Computed values

PBEsol gives Cu4SnSb (space group #166) a lowest optical phonon frequency at Γ (imaginary shown as negative) of 28.87 cm^-1.
PBEsol predicts that Cs2CdS2 (space group #72) (-1.6% biaxial strain in the (010) plane) (remark: without LO-TO splitting) has a highest Γ-point phonon frequency of 274 cm^-1.
HSE06 gives CaMgSn2O6 (space group #146) a calculated band gap Eg of 4.47 eV.
r2SCAN+SOC predicts that NaPt3B (space group #191) has an E_f of -0.47 eV per atom.
r2SCAN gives TiNH (space group #216) a V/N of 8.4 Å^3/atom.
HSE06 predicts that wolframite-type NiMoO4 (space group P2/c) (+1% biaxial strain in the (010) plane) (remark: not the ground state) has a V/N of 10.7 Å^3/atom.
As measured, AgAlS2 (I-42d) has a band gap of 3.13 eV (single crystal, room-temperature gap). HSE06 gives AgAlS2 (space group #84) a calculated band gap Eg of 4.07 eV.
HSE12s predicts that SrCa2Al (space group #123) has a calculated band gap Eg of 0.00 eV.
In experiments on NaO3 (Imm2), the volume is 13.33 Å³/atom (diffraction). vdW-DF-C09 gives NaO3 (space group #4) a V/N of 13.1 Å^3/atom.
MACE-MPA-0 (machine-learned potential) gives Sb2Te2O7 (space group C2/m) a V/N of 17.1 Å^3/atom.
PET-OMat-S (machine-learned potential) gives Zr2Ru3Sn (space group #164) a bulk modulus B of 180 GPa.
PBEsol predicts that Cu2InGaTe4 (space group #82) (+0.75% biaxial strain in the (110) plane) has a lowest optical phonon frequency at Γ (imaginary shown as negative) of 52.17 cm^-1.
HSE06 predicts that Ga6N2P2SbAs (space group #1) has an E_f of -0.25 eV per atom.
LDA gives BaPtSn (space group #187) a V/N of 27.8 Å^3/atom.
In the lab, K0.5Bi0.5TiO3 (alloy, P4mm) shows an optical gap of 3.01 eV (ceramic, direct, UV-visible). r2SCAN+D3(BJ)-ATM gives KBiTi2O6 (space group #99) a calculated minimum vertical band gap of 2.845 eV.
r2SCAN gives Al5N4P (space group #44) a mass density of 3.081 g/cm3, a mean nearest-neighbor separation of 1.938 Å, a cell parameter a of 3.228 Å, a unit cell dimension b of 16.46 Å, a cell parameter along the c axis of 4.501 Å and an average distance from the Al site to its first coordination shell of 1.960 Å.
PBEsol predicts that Ru2PtGa4 (space group #139) (remark: without LO-TO splitting) has a highest Γ-point phonon frequency of 271 cm^-1.
SevenNet-l3i5 (machine-learned potential) gives V5Al (space group #65) a shear modulus (VRH average) of 47.42 GPa, a VRH-averaged elastic modulus E of 128.9 GPa, a ν (Hill average) of 0.359, a longitudinal wave speed cL in a polycrystal of 6.163 km s⁻¹, a vt (polycrystal) of 2.892 km s⁻¹ and a Debye temperature from elastic wave velocities of 404.6 K.
HSE12s predicts that V3Cr2W7 (space group #71) (+2.4% biaxial strain in the (100) plane) has an electronic density of states near the Fermi level (within about 0.4 eV) of 0.446 states/eV per atom, a strain energy Es of 21.15 meV atom⁻¹ and a mean in-plane stress (negative in compression) of 9.292 GPa.
HSE06 predicts that Ge5C3 (space group Cm) has a bulk modulus B of 128 GPa.
TPSS predicts that W2ZnS4 (space group #227) has a calculated band gap Eg of 0.00 eV.
MS0 predicts that Zr4Si2CN (space group #164) (-2.25% biaxial strain in the (0001) plane) has a V/N of 15.4 Å^3/atom.
PBEsol gives NbAuLi (space group #67) (at 6 GPa) a V/N of 15.0 Å^3/atom.
PET-MAD-S 1.6 (machine-learned potential) gives Cd4SSeTe2 (space group P3m1) (remark: without LO-TO splitting) a highest Γ-point phonon frequency of 265 cm^-1.
PET-MAD-S 1.6 (machine-learned potential) gives Pt2CuAl4 (space group #123) a V/N of 15.2 Å^3/atom.
WC gives Sc2GaN3 (space group #11) (remark: doubtful: it includes the strain energy of another functional's geometry) an E_f of -1.64 eV per atom.
r2SCAN gives HfZr3B4 (space group Cm) a mass density of 7.675 g/cm3, a mean nearest-neighbor separation of 2.219 Å, a cell parameter a of 7.092 Å, a unit cell dimension b of 6.491 Å, a cell parameter along the c axis of 4.983 Å and a β (conventional cell) of 110.8 °.
HSE06 predicts that CsYHgF6 (space group P312) (-1% uniaxial strain along [0001]) has a calculated band gap Eg of 5.42 eV.
MACE-MPA-0 (machine-learned potential) gives K2NaBi (space group #194) a shear modulus (VRH average) of 8.08 GPa, a VRH-averaged elastic modulus E of 20.29 GPa, a second-order elastic constant C11 of 29.07 GPa, a second-order elastic constant C12 of 11.10 GPa, a second-order elastic constant C13 of 6.21 GPa and a second-order elastic constant C33 of 21.98 GPa.
mBJ gives Ag2ZnGeS2Se2 (space group #42) (remark: doubtful) a hole effective mass (harmonic mean over directions) of 0.922 m_e.
PET-OMat-S+D3(BJ) (machine-learned potential) predicts that K2ThBr6 (space group P-31m) (remark: without LO-TO splitting) has a highest Γ-point phonon frequency of 175 cm^-1.
Experimentally, MgGeN2 (Pna21) has a band gap of 4.28 eV (film, optical transmittance). N12-SX gives MgGeN2 (space group #160) (+3% biaxial strain in the (10-10) plane, other dimensions held) a calculated band gap Eg of 1.33 eV.